First-principles data

Q: What does revPBE give for CsAgO (space group No. 139) (initial structure: I4/m) (remark: doubtful: it includes the strain energy of another functional's geometry)?
A: The energy relative to the I4/mmm structure is -0.23 meV/atom.

Task: estimate the DFT-PBEsol result for MgHgTe10 (space group No. 12).
Answer: volume 31 Å³/atom

Q: What does CHGNet 0.3.0 (machine-learned potential) give for Ga3PAs2 (space group I-4m2) (remark: without LO-TO splitting)?
A: The highest zone-center phonon frequency is 226 cm-1.

Task: estimate the AM05 result for Pb2SnTiO6 (space group No. 160) (remark: doubtful: it includes the strain energy of another functional's geometry).
Answer: energy relative to the P21/c structure -1.86 meV/atom

Q: What does PET-OMat-S (machine-learned potential) give for CuPt-ordered Ga2PAs?
A: The volume is 22 Å³/atom.

Task: estimate the DFT-r2SCAN result for YHfNO2 (space group No. 51).
Answer: formation energy -2.9 eV/atom

Task: estimate the DFT-PBEsol result for Hf2ZrTiO8 (space group No. 6) (-1.6% strain applied along the [010] axis).
Answer: longest distance from Ti to its first shell of neighbours 2.262 Å and mean transverse strain 0.414 %

Q: What does DFT-PBEsol give for Ti3NiSi4 (space group No. 6) (at p = 2.5 GPa)?
A: The longest distance from Si to its first shell of neighbours is 2.952 Å and the change in volume is -1.848 %.

Q: What does TPSS give for Sr2TiIrO6 (space group No. 123)?
A: The volume is 12 Å³/atom.

Q: What does PBE+D3(BJ) give for cobalt(II) sulfide (CoS) (space group No. 129)?
A: The volume is 15 Å³/atom.
Experiment gives CoS (P63/mmc) a volume of 12.66 Å³/atom (diffraction).

Task: estimate the PBE+U result for Na2MnFeF6 (space group No. 127).
Answer: largest spin moment on one atom 4.660 μB

Q: What does DFT-PBE give for Li2TaNbO6 (space group R3) (+3.6% shear strain between [0001] and [1-100])?
A: The energy relative to the unstrained cell is 0.692 meV/atom and the shear stress is 0.521 GPa.

Task: estimate the CHGNet 0.3.0 (machine-learned potential) result for an isolated sheet of WSeTe (remark: without LO-TO splitting).
Answer: highest zone-center phonon frequency 236 cm-1

Task: estimate the GW (G₀W₀@PBE) result for β-sodium disulfide (-1% strain applied along the [0001] axis).
Answer: theoretical band gap 2.9 eV

Task: estimate the PET-MAD-S 1.6 (machine-learned potential) result for CuGaAl (space group No. 69).
Answer: volume 15 Å³/atom

Q: What does DFT-r2SCAN give for Nb3Al5 (space group No. 47)?
A: The density of states within about 0.2 eV of the Fermi level is 0.496 states/eV per atom.

Q: What does B3LYP give for CaF2 (space group P42/mnm) (at 2.5 GPa)?
A: The theoretical smallest direct gap is 9.340 eV.
Experimentally, CaF2 (Fm-3m) at ambient pressure has a smallest direct gap of 12.1 eV (far-UV reflectance).

Q: What does DFT-PBE give for Rb3Au3Sb2 (space group No. 166) (-1.5% strain applied along the [0001] axis)?
A: The volume is 35 Å³/atom.
Measurements on unstrained Rb3Au3Sb2 (R-3m) find a volume of 32.49 Å³/atom (diffraction).

Task: estimate the MACE-MPA-0+D3(BJ) (machine-learned potential) result for beta-indium monoselenide ((0001) plane strained biaxially by +1.5%).
Answer: energy relative to the unstrained cell 3.511 meV/atom and mean in-plane stress, positive in tension 1.191 GPa

Task: estimate the DFT-r2SCAN result for GeSi3 (space group No. 51).
Answer: volume 21 Å³/atom

Q: What does DFT-PBEsol give for germanium dioxide (GeO2) (space group No. 56) ((001) plane strained biaxially by +3%)?
A: The energy relative to the unstrained cell is 10.34 meV/atom and the mean in-plane stress, positive in tension is 3.721 GPa.

Q: What does DFT (LDA) give for B2NP (space group No. 156)?
A: The volume is 9 Å³/atom.

Q: What does DFT-PBEsol give for HfTa3O8 (space group Cmmm) (remark: doubtful)?
A: The density of states within about 0.4 eV of the Fermi level is 0.803 states/eV per atom.

Task: estimate the DFT-r2SCAN result for WRe (space group No. 221) (at p = 16 GPa).
Answer: density of states within about 0.2 eV of the Fermi level 0.733 states/eV per atom and mean Fermi velocity 7.037 10⁵ m/s

Q: What does PBE+D3 give for Ga6AsSb5 (space group No. 8) (remark: doubtful: it includes the strain energy of another functional's geometry)?
A: The formation energy is -0.2 eV/atom.

Q: What does PW91 give for Mn6ZnGeC2 (space group No. 123) (shear strain of +4.5% between the [100] and [001] directions)?
A: The net magnetic moment is 0.9 μB/atom.

Task: estimate the PET-OMat-S+D3(BJ) (machine-learned potential) result for CuPt-ordered InGaP2.
Answer: volume 23 Å³/atom

Q: What does DFT-PBE give for TiInO3 (space group No. 161)?
A: The density of states within about 0.2 eV of the Fermi level is 0.570 states/eV per atom.

Q: What does PET-OMat-S (machine-learned potential) give for FePt2Ni5 (space group No. 123) ((001) plane strained biaxially by +0.75%)?
A: The volume is 12 Å³/atom.

Q: What does DFT-PBEsol give for LuYAl2O6 (space group No. 123)?
A: The density is 7.022 g/cm³, the mean distance to the nearest neighbour is 1.976 Å, the lattice constant a is 3.658 Å, the lattice constant c is 7.314 Å and the mean distance from the Lu site to its 12 nearest neighbours is 2.576 Å.

Q: What does PBE0 give for Pb2SnHfO6 (space group P4/mmm)?
A: The theoretical smallest direct gap is 4.330 eV.

Q: What does DFT-PBE give for TiReSi (space group No. 189)?
A: The volume is 14 Å³/atom.